Calculated properties

Formula & Symmetry & Case & Theory & Remark & Result & experiment \\
\hline
D019 Ir$_3$W & - & -1.6% biaxial strain parallel to (11$\bar{2}$0) & r2SCAN & - & D(E) averaged from about 0.2 eV below to about 0.2 eV above E$_F$ 0.507 states/eV per atom; energy relative to the unstrained structure 18.51 meV atom⁻¹; ⟨σ$_∥$⟩ (tension positive) -13.00 GPa & - \\
Ca2Se3 & P-1 & on the lattice of Ba2Se3 & r²SCANh & - & calculated E$_g$ (direct) 1.950 eV & - \\
Ni$_3$Fe$_2$Mn$_2$ & R3m & pressurized to 15 GPa & MEAM (force field) & - & cell volume per atom 10.8 Å³ per atom & - \\
rhombohedral TaBiBa$_2$O$_6$ & - & pressurized to 4 GPa & PBEsol & - & median optical transition energy 6.616 eV & - \\
LiNbPt2 & P4/mmm & - & PBEsol & - & D(E) averaged from about 0.2 eV below to about 0.2 eV above E$_F$ 0.598 states/eV per atom & - \\
C$_{10}$H$_6$As$_4$S$_4$ & Fmmm & - & HSE06+D3(BJ) & - & calculated E$_g$ (direct) 0.540 eV & - \\
C$_2$HgN$_2$ & I$\bar{4}$2d & +1.5% [110]/[001] shear strain & EV93 & - & hole eff. mass (directional harmonic avg.) 2.607 m_0 & - \\
orthorhombic antimony(III) sulfide & - & +1.5% strain applied along the [001] axis & rev-vdW-DF2 & - & hole eff. mass (directional harmonic avg.) 0.694 m_0; energy relative to the unstrained structure 0.709 meV atom⁻¹; uniaxial stress (tension positive) 0.634 GPa & - \\
BiAgBa & P6$_3$/mmc & +3% biaxial strain parallel to (11$\bar{2}$0) & MACE-MPA-0 (machine-learned potential) & - & cell volume per atom 35.1 Å³ per atom & unstrained BiAgBa (P63/mmc): volume 32.17 Å³/atom (293 K, diffraction) \\
BiCd$_2$SbO$_6$ & R$\bar{3}$ & - & PBEsol & - & lowest photon energy hν with α ≥ 10 μm⁻¹ 2.596 eV; R(589 nm) 21.50 %; index of refraction n for 589 nm light 2.729; absorption index k at 589 nm 0.000; index of refraction n for 193 nm light 1.801; absorption index k at 193 nm 1.240 & - \\
C4Te6 & P21/c & - & MGGAC & doubtful & hole eff. mass (directional harmonic avg.) 1.395 m_0 & - \\
Fe$_3$Sr$_2$O$_5$ & Immm & - & PBEsol & - & calculated density 5.758 g/cm^3; mean nearest-neighbour distance 2.064 Å; lattice parameter a 3.350 Å; cell length b 3.964 Å; cell length c 18.36 Å; average Fe-site bond length (first coordination sphere) 2.021 Å & - \\